HfW2RuO8 (space group Cmm2) by PET-OMAD-S (machine-learned potential) => polycrystalline shear modulus in the Voigt-Reuss-Hill approximation 95.27 GPa, Young's modulus (Voigt–Reuss–Hill average) 252.7 GPa, VRH Poisson's ratio 0.326, polycrystalline longitudinal sound velocity 6.249 km s⁻¹, polycrystalline transverse sound velocity 3.174 km s⁻¹, Debye temperature from elastic wave velocities 471.3 K
Po2Bi2S (space group R-3m) by PET-MAD-S 1.6+D3(BJ) (machine-learned potential) => lowest optical phonon frequency at Γ (imaginary shown as negative) 32.00 cm⁻¹
Ti5Ru6Zn (space group Immm), neutral antisite zinc on the ruthenium sublattice (next to 6 Ru, 6 Ti and 2 Zn), 24-atom simulation cell by r2SCAN => mean outward displacement of first-shell atoms from the defect site 0.015 angstrom, maximum displacement of a host atom from its unrelaxed position 0.087 angstrom
Ti2Pt3Pd3 (space group P6_3/mmc) by PBEsol => N(E) within ~0.4 eV of EF 0.400 states/eV per atom
rutile GeO2 (space group P42/mnm), W substituting for Ge, 1 in 16 by LDA => theoretical largest gap near EF 1.839 eV, theoretical energy gap between occupied and unoccupied states 0.000 eV [lab value: undoped GeO2 (rutile, P42/mnm): band gap 4.68 eV (10 K, optical absorption)]
SnPtS3Te (space group P3m1), neutral Te vacancy, 24-atom cell by r2SCAN+rVV10 => N(E) within ~0.4 eV of EF 0.279 states/eV per atom
HoPtSi (space group Pnma) by TASK => net magnetization 1.31 μB/atom
HfSiC2(0 1 0) surface (space group Pmc2_1), 18.6 Å thick by OFR2 => IP 3.65 eV
LuFeNO (space group P4/mmm) by PBEsol => cell parameter a 3.262 angstrom, lattice parameter c 4.296 angstrom, calculated density 9.473 g/cm^3, mean NN distance 2.148 angstrom, minimum interatomic distance 2.148 angstrom
InGaTe2, Pb substituting for In in a sheet, 1 in 9 by HISS (remark: doubtful) => IP 4.83 eV
Zr4TaN4 (space group I4/m) by optPBE-vdW => theoretical band-gap energy 0.00 eV
Sc5GaN6 (space group C2/m) by MACE-MPA-0 (machine-learned potential) => heat of formation -1.61 eV per atom